spinel Hf3N4 was studied in WC, where its formation enthalpy equals -1.69 eV atom⁻¹.

PbSnS3 (No. 160) (biaxially strained by +0.8% in the (0001) plane) was studied in DFT-PBE (remark: doubtful: the average over energy may be far from the value at the Fermi level itself, and can even change the other way), where its average DOS within approximately ±0.2 eV of the Fermi level equals 0.162 states/eV per atom.

Within DFT-PBE, HfNi2Si2 (No. 139) (+2% strain applied along the [001] axis) is found to have an average DOS within approximately ±0.2 eV of the Fermi level of 0.555 states/eV per atom.

Within DFT-PBE, MgGePBi (No. 160) is found to have a mean atomic volume of 26.5 A^3/atom.

Within DFT-PBE, Ru3Co (No. 187) (remark: doubtful) is found to have a mean atomic volume of 13.1 A^3/atom.

ZnHfO3 (Cm) was studied in DFT (LDA) (remark: doubtful), where its hole effective mass (harmonic mean over directions) equals 1.157 m_0.

Co2ZrSn2 (No. 139) was studied in DFT-r2SCAN (remark: doubtful: it includes the strain energy of another functional's geometry), where its formation enthalpy equals 0.08 eV atom⁻¹.

CrAl5 (No. 182) was studied in MACE-MPA-0 (machine-learned potential), where its Hill shear modulus equals 50.75 GPa, its E_VRH equals 127.2 GPa, its elastic tensor component C11 equals 153.1 GPa, its elastic tensor component C12 equals 60.86 GPa, its elastic tensor component C13 equals 46.89 GPa and its elastic tensor component C33 equals 157.5 GPa.

Within DFT-HSE06, a nanosheet of GeSSe (isotropic in-plane strain of +3%) (remark: doubtful) is found to have an ionization potential of 6.90 eV.

WMn (No. 221) was studied in DFT (LDA) (remark: not the ground state; doubtful: it includes the strain energy of another functional's geometry), where its energy difference ΔE with respect to the Cmm2 phase equals -60.40 meV per atom.

ScNbO4 (No. 115) was studied in DFT-PBEsol (remark: doubtful), where its effective mass of electrons equals 0.60 m_0.

Within PBE+D3(BJ), Hf3TiTe8 (No. 10) (+1.5% biaxial (001) strain at constant perpendicular cell length) is found to have an average DOS within approximately ±0.4 eV of the Fermi level of 0.328 states/eV per atom, an E_strain of 3.647 meV per atom and an average of the two in-plane principal stresses (tension taken as positive) of 1.420 GPa.

Within DFT-PBEsol, Zn2SSe (No. 31) (biaxially strained by +1.6% in the (010) plane) is found to have a static relative permittivity of 9.8.

Mg5Zn2O7 (C2/m) (+3% uniaxial strain along [010]) was studied in DFT-r2SCAN, where its static relative permittivity equals 14.6.

A sheet of Pb2SSe was studied in HSEsol, where its theoretical minimum direct band gap equals 1.757 eV.

AlBSb2 (No. 160) was studied in DFT-r2SCAN, where its mass density equals 4.901 g/cc, its mean distance to the closest neighbouring atom equals 2.398 Å, its lattice parameter a equals 4.032 Å, its lattice parameter c equals 20.30 Å and its mean bond length between the Al site and its 4 nearest neighbours equals 2.596 Å.

Within DFT-PBE, Pb8SeTe7 (No. 12) (-0.8% strain applied along the [010] axis) is found to have a theoretical minimum direct band gap of 0.763 eV.

In experiments on ThBi2 (C38 (Cu2Sb type), P4/nmm) at ambient pressure, a = 4.495, c = 9.308 Å. ThBi2 (No. 129) (under 2 GPa pressure) was studied in DFT-r2SCAN, where its lattice parameter a equals 4.507 Å, its lattice parameter c equals 9.256 Å, its mass density equals 11.48 g/cc, its mean distance to the closest neighbouring atom equals 3.251 Å, its minimum first-shell coordination distance d_min of Th equals 3.283 Å and its first-shell Th bond distance (max.) equals 3.423 Å.

Within DFT-PBE, MoSi2-type Ti2Pd (No. 139) is found to have a product of resistivity and electron mean free path in the ab plane of 10.51 10⁻¹⁶ Ω m² and a ρ × λ parallel to the c axis of 13.71 10⁻¹⁶ Ω m².

WMoO5 (No. 12) (C2/m site ordering, fraction of unlike pairs = 71%) was studied in PET-OMat-S (machine-learned potential), where its ΔE vs. Amm2 order equals 6.409 meV per atom.

Ba4AlGa3Si4H4 (P3m1) was studied in MACE-MPA-0 (machine-learned potential), where its Hill shear modulus equals 33.07 GPa, its E_VRH equals 81.11 GPa, its elastic tensor component C11 equals 104.2 GPa, its elastic tensor component C12 equals 30.94 GPa, its elastic tensor component C13 equals 28.10 GPa and its elastic tensor component C33 equals 70.09 GPa.

Measurements on HgSe (F-43m) find a shear modulus of 14.8 GPa (isotropic average of measured elastic constants) and a Poisson's ratio of 0.361 (isotropic average of measured elastic constants). cinnabar-type HgSe (No. 154) was studied in PBE+D3(BJ), where its Hill shear modulus equals 14.64 GPa, its E_VRH equals 37.51 GPa, its energy relative to zinc blende equals -14.36 meV per atom and its isotropic Poisson ratio (VRH) equals 0.281.

Sc3SbSeTe5 (No. 8) was studied in PET-OMAD-S (machine-learned potential), where its compression modulus equals 26 GPa.

Mg2SnGeO6 (No. 146) (+1% strain applied along the [11-20] axis) was studied in DFT-PBE, where its mean atomic volume equals 10.9 A^3/atom.